Computed values

1. bismuth copper oxyselenide (P4/nmm, #129): r2SCAN bulk modulus B 86 GPa [experiment: bulk modulus = 83 GPa (powder, synchrotron XRD in diamond anvil cell)]